Calculated properties

Crystal  Space group  measured  Method  Mean atomic volume [A^3/atom]
V3Fe3Sn4  Cm  -  DFT-r2SCAN  17
CuCl2  I-42d  CuCl2 (C2/m): volume 21.92 Å³/atom (diffraction)  r2SCAN+U  25
SrVO$_{3}$F  P2$_{1}$/m, No. 11  -  DFT-r2SCAN  15
IrSF  R-3, No. 148  -  r2SCAN+rVV10  16
MgAlGeN3  P21  -  DFT-r2SCAN  11
K7P3  P63/mmc  -  r2SCAN+rVV10  32
CuFeRh$_{2}$O$_{5}$  P-6m2, No. 187  -  r2SCAN+U  11
V$_{3}$BC$_{2}$  C2/m, No. 12  -  DFT-r2SCAN  9